[GFN1-xTB (tight binding)] W2Se3S [Cm]: highest phonon frequency at q = 0 for the cell used in the calculation = 396.8 cm⁻¹, ΔH_mix relative to WS₂ (R3m) and WSe₂ (R3m) = -11.94 meV per atom
[GGA-PBE] zinc-blende AlP [F-43m], (110) surface, 7.7 Å film: electron affinity (EA) = 4.38 eV
[PBE+D3(BJ)] PbSn3O4 [P4mm], sheet, 1 layer (remark: doubtful): ionization potential = 4.68 eV
[GGA-PBEsol] SrAgAs [P63/mmc], Cd substituting for Ag, 25% Cd: unit-cell parameter a = 4.554 Å, cell parameter along the c axis = 8.241 Å, mean dopant-site bond length (CN = 3) = 2.629 Å, per-atom volume change ΔV/V0 = 2.214 %
[PBE+D3(BJ)] ZrSSe [P-6m2], Sb replacing Se, sublattice concentration 1/8: D(E) averaged from about 0.4 eV below to about 0.4 eV above EF = 0.488 states/eV per atom
[GGA-PBE] Al₃CuAg [P3m1], (11-20) surface, thickness t = 8.4 Å: WF = 4.40 eV
[GGA-PBEsol] alpha-tungsten diphosphide, (100) surface, thickness t = 11.1 Å: surface energy = 1.79 J/m²
[BLYP] SiGe [R3m], Mn substituting for Si (next to 1 Ge and 3 Si), under +2.4% of biaxial strain in the (0001) plane ({111} on the underlying cubic axes), 25% Mn: net spin magnetic moment per cell = 3 Bohr magnetons, largest atomic spin magnetic moment = 3.229 Bohr magnetons
[GGA-PBEsol] LiNbO3-type lithium tantalate: formation enthalpy = -2.79 eV/atom; vs lab value: formation enthalpy -1416 kJ/mol (rhombohedral, powder, 298 K, oxide melt solution calorimetry with thermochemical cycle)
[HSE06@PBE] SnBeP₂ [I-42d], (110) surface, thickness t = 9.5 Å: calculated band gap = 1.05 eV
[GGA-PBEsol] MoNaSO [R3m]: unit-cell parameter a = 3.053 Å, cell parameter along the c axis = 19.88 Å, crystal density = 5.184 g/cm^3, average distance from each atom to its closest neighbor = 2.266 Å, separation of the closest pair of atoms = 2.212 Å
[PBE0@PBE] SnGeSe₂ [Pmn2₁]: calculated largest spacing between adjacent energy levels near the Fermi level = 1.519 eV, calculated gap between the highest occupied and lowest unoccupied levels = 1.519 eV
[LDA] InHg, (11-20) thin film, ca. 7 Å thick, outermost mercury exchanged for lead: calculated band gap = 0.00 eV
[GGA-PBEsol] In₃AgNa₂S₆ [C2/m], (010) surface, thickness t = 5.7 Å: ionization potential = 4.09 eV
[GGA-PBE] W₂Ta, (10-10) thin film, ~8 Å thick ({211} of the parent cubic lattice), outermost W replaced by Re: average distance from each atom to its closest neighbor = 2.567 Å, vertical distance between the top and bottom atoms = 6.057 Å, dNN between a substituted site and the rest of the film = 2.515 Å
[GGA-PBE] CSi₂ [Imm2], (100) surface, thickness t = 8.0 Å: average distance from each atom to its closest neighbor = 1.950 Å, z_max − z_min of the slab's atomic positions = 7.765 Å, separation of the closest pair of atoms = 1.810 Å
[GGA-PBEsol] ZnCdS₂ [P3m1], (11-20) surface, thickness t = 9.8 Å: surface energy = 0.38 J/m²
[GGA-PBE] SnNiCuAg, (110) thin film, ca. 9 Å thick, outermost tin exchanged for indium: average distance from each atom to its closest neighbor = 2.647 Å, vertical distance between the top and bottom atoms = 7.555 Å, dNN between a substituted site and the rest of the film = 2.681 Å
[LDA] orthorhombic PtSi [Pnma], (010) surface, 7.2 Å film: average distance from each atom to its closest neighbor = 2.364 Å, z_max − z_min of the slab's atomic positions = 5.374 Å, separation of the closest pair of atoms = 2.337 Å
[PBEsol+D3] Al₂NP [P-4m2], (100) surface, thickness t = 8.9 Å: ionization potential = 4.65 eV
[r2SCAN+rVV10] MoNbN₂ [Pmm2], Sb replacing Mo, 25% Sb substitution: D(E) averaged from about 0.4 eV below to about 0.4 eV above EF = 0.366 states/eV per atom
[rVV10] SnGe₇Se₈ [Cm], Cl replacing Se (site 6 of 6), sublattice concentration 1/16: energy of substitution = -0.10 eV
[optB86b-vdW] ferrous sulfide (FeS) [Pnma], (001) surface, thickness t = 11.1 Å (remark: doubtful): calculated band gap = 0.00 eV; vs lab value: FeS (P-62c): band gap 0.1 eV (p-type)
[GGA-PBE] GeSiO₄ [P-42₁m], (100) surface, thickness t = 8.7 Å: average distance from each atom to its closest neighbor = 1.780 Å, z_max − z_min of the slab's atomic positions = 8.459 Å, separation of the closest pair of atoms = 1.715 Å
[r2SCAN+rVV10] rhombohedral tungsten disulphide, neutral S interstitial, supercell size: 36 atoms, chemical potential limit: W-rich (remark: doubtful: it includes the strain energy of another functional's geometry): formation energy E_f = 6.23 eV
[LDA] WNbTe₄ [P-6m2], neutral W on the Te site (next to 3 W), supercell size: 24 atoms: D(E) averaged from about 0.4 eV below to about 0.4 eV above EF = 0.601 states/eV per atom
[r²SCAN] CsCl-type AgLi, (110) surface, thickness t = 6.7 Å: D(E) averaged from about 0.2 eV below to about 0.2 eV above EF = 0.276 states/eV per atom
[HSE] Ge3Si [P63mc], As substituting for Ge (next to 1 Ge and 3 Si), under -1.6% of biaxial strain in the (0001) plane, 1 in 24: calculated gap between the highest occupied and lowest unoccupied levels = 0.000 eV
[HSE] WMoS4 [P-3m1]: calculated largest spacing between adjacent energy levels near the Fermi level = 1.285 eV, calculated gap between the highest occupied and lowest unoccupied levels = 1.285 eV; vs lab value: WMoS4 (alloy, P63/mmc): band gap 1.4 eV (photoluminescence at ambient conditions)
[PBE+D3(BJ)] Sb₂SeTe₂ [R3m], two-dimensional (2D) nanosheet, 3L (remark: doubtful): ionization potential = 5.25 eV
[GGA-PBE] InAlPAs [P3m1]: calculated largest spacing between adjacent energy levels near the Fermi level = 0.822 eV, calculated gap between the highest occupied and lowest unoccupied levels = 0.822 eV
[LDA] GaInSe₂ [R3m], two-dimensional (2D) nanosheet, 3L (remark: doubtful): ionization potential = 5.77 eV